{"formula": "hexagonal IIn", "sg": "P63/mmc", "xc": "PBEsol", "atomic volume [Å3/atom]": 49.8, "expt.": "IIn (Cmcm): volume = 37.35 Å³/atom (diffraction)"}
{"formula": "AlCV2 MAX phase", "sg": "P63/mmc", "case": "uniaxially strained by -1.2% along [11-20]", "xc": "r2SCAN", "atomic volume [Å3/atom]": 11.7}
{"formula": "trigonal CGeSi14", "sg": "P3m1", "case": "uniaxially strained by +0.8% along [11-20]", "xc": "GFN1-xTB (tight binding)", "remark": "doubtful: the cells may differ in a second way, such as a distortion that only some of them made, so their differences needn't come from the stated change", "atomic volume [Å3/atom]": 20.7}
{"formula": "hexagonal BN", "sg": "P-6m2", "case": "-1.6% isotropic strain within the (0001) plane", "xc": "rev-vdW-DF2", "atomic volume [Å3/atom]": 8.6, "expt.": "unstrained BN (F-43m): volume = 5.91 Å³/atom (diffraction)"}
{"formula": "tetragonal Cr2GeO6Pb", "sg": "P4mm", "xc": "rev-vdW-DF2", "atomic volume [Å3/atom]": 12.5}
{"formula": "cubic Ru3Ta", "sg": "Pm-3m", "xc": "LDA", "atomic volume [Å3/atom]": 14.0}
{"formula": "monoclinic Cr2F7Rb", "sg": "P2/m", "xc": "PBE+U", "atomic volume [Å3/atom]": 16.9}
{"formula": "Al2TaNbO8", "sg": "Cm", "case": "-2% biaxial strain in the (001) plane", "xc": "PET-MAD-S 1.6+D3(BJ) (machine-learned potential)", "atomic volume [Å3/atom]": 11.6}
{"formula": "monoclinic AlGaO3", "sg": "Cm", "case": "+1.5% isotropic strain within the (001) plane", "xc": "PET-OMat-S (machine-learned potential)", "atomic volume [Å3/atom]": 10.5}
{"formula": "tetragonal F4LiV", "sg": "I41md", "case": "+3.6% isotropic strain within the (100) plane", "xc": "PBEsol", "atomic volume [Å3/atom]": 11.3}
{"formula": "tetragonal AlInN4Y2", "sg": "P-4m2", "xc": "PBE", "atomic volume [Å3/atom]": 15.2}
{"formula": "cubic Co", "sg": "Fm-3m", "case": "uniaxially strained by +1.5% along [111]", "xc": "PBE", "atomic volume [Å3/atom]": 11.0, "expt.": "unstrained Co (Fm-3m): volume = 11.13 Å³/atom (291 K, diffraction)"}
{"formula": "trigonal NiPtSi", "sg": "P3m1", "xc": "MACE-MPA-0 (machine-learned potential)", "atomic volume [Å3/atom]": 13.8}
{"formula": "monoclinic NOTa", "sg": "C2/m", "case": "+3% isotropic strain within the (001) plane", "xc": "PET-OMAD-S (machine-learned potential)", "atomic volume [Å3/atom]": 14.0, "expt.": "unstrained NOTa (C2/m): volume = 13.51 Å³/atom (diffraction)"}
{"formula": "tetragonal HfMnO6Sr2", "sg": "P4/mmm", "case": "uniaxially strained by -2% along [001]", "xc": "PBE", "remark": "not the ground state", "atomic volume [Å3/atom]": 12.7}
{"formula": "tetragonal B4C4LaSc", "sg": "P4/m", "xc": "MACE-MPA-0 (machine-learned potential)", "atomic volume [Å3/atom]": 10.3}
{"formula": "orthorhombic N2VW", "sg": "Pmm2", "case": "uniaxially strained by -1.6% along [001]", "xc": "PBE+rVV10L", "atomic volume [Å3/atom]": 9.4}
{"formula": "trigonal HgSeTeZn", "sg": "P3m1", "case": "+3% isotropic strain within the (11-20) plane", "xc": "Stillinger-Weber (force field)", "atomic volume [Å3/atom]": 29.1}
{"formula": "A15 Nb3Sn", "xc": "LAK", "atomic volume [Å3/atom]": 19.8, "expt.": "volume = 18.42 Å³/atom (diffraction)"}
{"formula": "hexagonal AlC2InSn4", "sg": "P-6m2", "xc": "r2SCAN", "atomic volume [Å3/atom]": 19.9}
{"formula": "rhombohedral Ge4Si5Sn", "sg": "R3m", "case": "-1.6% isotropic strain within the (0001) plane", "xc": "PET-OMAD-S (machine-learned potential)", "atomic volume [Å3/atom]": 21.8}
{"formula": "tetragonal Cd2CoGa3Ho", "sg": "P-4m2", "case": "+1.5% isotropic strain within the (001) plane", "xc": "MACE-MPA-0 (machine-learned potential)", "atomic volume [Å3/atom]": 19.8}
{"formula": "orthorhombic MoS6Se2W3", "sg": "Imm2", "xc": "PBE+D3(BJ)", "atomic volume [Å3/atom]": 18.0}
{"formula": "MnP-type NiSi", "sg": "Pnma", "case": "-1.5% isotropic strain within the (100) plane", "xc": "GFN1-xTB (tight binding)", "remark": "doubtful: it relaxed to a cell whose proportions differ from the given one's by over 8%", "atomic volume [Å3/atom]": 13.7, "expt.": "unstrained NiSi (Pnma): volume = 12.15 Å³/atom (diffraction)"}